DFT results

| Crystal | Symmetry | observed | Functional | Average volume per atom [Å³ per atom] |
|---|---|---|---|---|
| Ho$_2$TcH$_6$ | Fm$\bar{3}$m, no. 225 | - | DFT-r2SCAN | 9.8 |
| HoCoNi$_2$B$_2$ | Cmmm, no. 65 | - | DFT-r2SCAN | 10.8 |
| NbO$_2$ (niobium dioxide) | P2$_1$/c, no. 14 | NbO2 (I41/a): volume = 11.72 Å³/atom (diffraction) | r2SCAN+rVV10 | 11.7 |
| Ca$_3$BeO | Pm$\bar{3}$m, no. 221 | - | DFT-r2SCAN | 21.7 |